{"compound": "ZnGeN2", "space_group": "R-3m", "method": "DFT-PBEsol", "bulk modulus B [GPa]": 216}
{"compound": "Al3Fe", "space_group": "Pm-3m, no. 221", "method": "DFT-r2SCAN", "remark": "doubtful", "bulk modulus B [GPa]": 143}
{"compound": "TiMoRu2", "space_group": "P4/mmm, no. 123", "method": "PET-OMat-S (machine-learned potential)", "bulk modulus B [GPa]": 236}
{"compound": "MnPtAs", "space_group": "F-43m, no. 216", "method": "PET-OMat-S (machine-learned potential)", "bulk modulus B [GPa]": 113}
{"compound": "ZnSnO3", "space_group": "C2/m", "method": "DFT-r2SCAN", "bulk modulus B [GPa]": 139}
{"compound": "Janus PtSSe", "method": "vdW-DF-cx", "bulk modulus B [GPa]": 55}
{"compound": "CrMn2Te3", "space_group": "C2/m", "method": "MACE-MPA-0 (machine-learned potential)", "bulk modulus B [GPa]": 42}
{"compound": "Heusler TiRu2Al", "space_group": "Fm-3m", "method": "DFT-PBEsol", "bulk modulus B [GPa]": 229}
{"compound": "antifluorite Rb2Te", "space_group": "Fm-3m", "method": "DFT-PBE", "bulk modulus B [GPa]": 11}
{"compound": "Hf3Zr3RuN7", "space_group": "I4mm, no. 107", "method": "PET-OMAD-S (machine-learned potential)", "bulk modulus B [GPa]": 251}
{"compound": "Pb9Si", "space_group": "R3m, no. 160", "method": "PET-OMAD-S (machine-learned potential)", "bulk modulus B [GPa]": 31}
{"compound": "open-framework Si (Si24)", "method": "r2SCAN+rVV10", "bulk modulus B [GPa]": 86, "expt.": "bulk modulus 91 GPa (powder, synchrotron X-ray diffraction in a diamond anvil cell)"}
{"compound": "wurtzite GaP", "space_group": "P6_3mc, no. 186", "system": "on the lattice of AlP", "method": "DFT-PBEsol", "bulk modulus B [GPa]": 79, "expt.": "unstrained GaP (zincblende, F-43m): bulk modulus 88 GPa"}
{"compound": "PbSi3C4", "space_group": "P3m1, no. 156", "method": "GFN1-xTB (tight binding)", "bulk modulus B [GPa]": 175}
{"compound": "MgS2", "space_group": "R-3m, no. 166", "method": "SevenNet-l3i5 (machine-learned potential)", "bulk modulus B [GPa]": 54}
{"compound": "GaSb", "method": "DFT-PBE", "bulk modulus B [GPa]": 45, "expt.": "bulk modulus 56.3 GPa (zincblende)"}
{"compound": "PbSi5C6", "space_group": "P31m, no. 157", "method": "DFT-PBE", "bulk modulus B [GPa]": 188}
{"compound": "K2Hg2PSb", "space_group": "P-6m2, no. 187", "method": "MACE-MPA-0+D3(BJ) (machine-learned potential)", "bulk modulus B [GPa]": 29}
{"compound": "Ag", "space_group": "Fm-3m", "method": "LAK", "bulk modulus B [GPa]": 78, "expt.": "bulk modulus 103.6 GPa (single crystal, from (C11+2C12)/3, ultrasonic)"}
{"compound": "CaTiGa4", "space_group": "P6/mmm, no. 191", "method": "PET-OMat-S (machine-learned potential)", "bulk modulus B [GPa]": 60}
{"compound": "FePtPd2Ni4", "space_group": "Pmm2", "method": "PET-OMat-S (machine-learned potential)", "bulk modulus B [GPa]": 186}
{"compound": "Cu", "method": "DFT-PBEsol", "bulk modulus B [GPa]": 173, "expt.": "bulk modulus 139 GPa (single crystal, from elastic constants)"}
{"compound": "TaP", "space_group": "P-6m2", "method": "DFT-PBE", "bulk modulus B [GPa]": 202, "expt.": "TaP (I41md): bulk modulus 225 GPa (synchrotron XRD in a diamond anvil cell)"}
{"compound": "WSi", "space_group": "P-6m2, no. 187", "method": "DFT-PBEsol", "bulk modulus B [GPa]": 232}
{"compound": "MgBe2As2", "space_group": "P-3m1", "system": "on the lattice of MgBe2P2", "method": "DFT (LDA)", "bulk modulus B [GPa]": 128}
{"compound": "In2GaSb3", "space_group": "I-4m2, no. 119", "method": "PET-MAD-S 1.6 (machine-learned potential)", "bulk modulus B [GPa]": 44}
{"compound": "Al3NP2", "space_group": "C222, no. 21", "method": "MACE-MPA-0 (machine-learned potential)", "bulk modulus B [GPa]": 106}
{"compound": "BaSrNb2O6", "space_group": "P4/mmm", "method": "SevenNet-0 (machine-learned potential)", "bulk modulus B [GPa]": 169}
{"compound": "AsP4TaO10", "space_group": "Pc, no. 7", "method": "MACE-MPA-0 (machine-learned potential)", "bulk modulus B [GPa]": 41}
{"compound": "CuCo2O2S2", "space_group": "Imma", "method": "SevenNet-0 (machine-learned potential)", "remark": "doubtful: it relaxed to a cell whose proportions differ from the given one's by over 8%", "bulk modulus B [GPa]": 131}
{"compound": "Ti4CN3", "space_group": "Pm-3m, no. 221", "system": "at 7.5 GPa", "method": "DFT-r2SCAN", "bulk modulus B [GPa]": 320}
{"compound": "WZrS4", "space_group": "P-6m2, no. 187", "method": "PBE+D3(BJ)", "bulk modulus B [GPa]": 54}